{"compound": "Li2TeI3Br3", "space_group": "Cm", "method": "HSE06+D3", "calculated energy band gap [eV]": 2.79}
{"compound": "Se4O9", "space_group": "R-3", "system": "-1% biaxial strain in the (0001) plane", "method": "r2SCAN+D3(BJ)-ATM", "calculated energy band gap [eV]": 1.99}
{"compound": "HfNbV2C4", "space_group": "P2/m", "method": "HSEsol+SOC", "calculated energy band gap [eV]": 0.00}
{"compound": "SnCdAg2Te4", "space_group": "I-42m", "method": "r2SCAN meta-GGA", "calculated energy band gap [eV]": 0.15}
{"compound": "Al2GaN3", "space_group": "P3m1", "system": "biaxial ε∥ = +1%, (0001) plane", "method": "HSE06 hybrid DFT", "calculated energy band gap [eV]": 4.26, "lab value": "Al2GaN3 (alloy, P63mc): band gap = 4.87 eV (film, optical transmittance and reflectance)"}
{"compound": "Hg3Se2Cl2", "space_group": "I213", "method": "DFT-LDA", "calculated energy band gap [eV]": 1.71, "lab value": "band gap = 3.2 eV"}
{"compound": "germanium carbide", "space_group": "R-3m", "system": "biaxial ε∥ = +3%, (10-10) plane", "method": "WC", "remark": "doubtful: the gap is so narrow that the bands may be crossed or inverted", "calculated energy band gap [eV]": 0.14}
{"compound": "beta-mercury sulfide", "system": "+1.2% [110]/[001] shear strain", "method": "DFT (PBEsol)", "calculated energy band gap [eV]": 0.00, "lab value": "HgS (F-43m): optical gap = 0.54 eV (film, absorption edge from transmission and reflection)"}
{"compound": "Fr3CsPt2H4", "space_group": "Amm2", "system": "-1.5% biaxial strain in the (100) plane", "method": "HSE06 hybrid DFT", "calculated energy band gap [eV]": 2.07}
{"compound": "ordered Ta0.5Nb0.5Co3Al2", "space_group": "I4/mmm", "system": "under biaxial strain of -2.25% in the (001) plane, other dimensions fixed", "method": "r2SCAN+rVV10", "calculated energy band gap [eV]": 0.00}
{"compound": "SrCs2F4", "space_group": "I4/mmm", "system": "biaxial ε∥ = +0.5%, (001) plane", "method": "HISS+SOC", "calculated energy band gap [eV]": 8.58}
{"compound": "LiNbPtZn", "space_group": "F-43m", "method": "evGW0@PBEsol", "calculated energy band gap [eV]": 0.91}
{"compound": "ordered PbS0.375Se0.125Te0.5", "space_group": "R-3m", "method": "r2SCANh", "calculated energy band gap [eV]": 1.23}
{"compound": "ordered BeCdSe0.5Te1.5", "space_group": "Fmm2", "method": "PBEsol+D3", "calculated energy band gap [eV]": 1.24}
{"compound": "B2PSb", "space_group": "R3m", "system": "pressure: 12 GPa", "method": "CAM-B3LYP", "calculated energy band gap [eV]": 3.63}
{"compound": "BeSr2As2", "space_group": "Cmc21", "method": "vdW-DF3-opt1", "calculated energy band gap [eV]": 0.00}
{"compound": "ordered In0.6Al0.4P0.4As0.6", "space_group": "R3m", "system": "under biaxial strain of +1% in the (0001) plane, other dimensions fixed", "method": "B3LYP", "calculated energy band gap [eV]": 1.12}
{"compound": "ScAlSi", "space_group": "I4/mmm", "system": "on the lattice of ScAlGe", "method": "DFT-LDA", "calculated energy band gap [eV]": 0.00}
{"compound": "ordered Ga0.5Al0.5As0.5Sb0.5", "space_group": "R3m", "method": "r2SCAN meta-GGA", "remark": "doubtful: the gap is so narrow that the bands may be crossed or inverted", "calculated energy band gap [eV]": 0.09}
{"compound": "ordered Hg0.25Cd0.75S0.5Te0.5", "space_group": "P3m1", "method": "HSE06 hybrid DFT", "calculated energy band gap [eV]": 0.53}
{"compound": "CdHgZn2S4", "space_group": "R3m", "system": "-4.5% uniaxial strain along [11-20], other dimensions held", "method": "HSE06 hybrid DFT", "calculated energy band gap [eV]": 1.60}
{"compound": "KC", "space_group": "Immm", "method": "PBE0", "calculated energy band gap [eV]": 5.28}
{"compound": "ordered YTaGe0.5Si0.5", "space_group": "P4mm", "method": "HSE06 hybrid DFT", "calculated energy band gap [eV]": 0.00}
{"compound": "CuRuMo2", "space_group": "P4mm", "method": "DFT (PBEsol)", "calculated energy band gap [eV]": 0.00}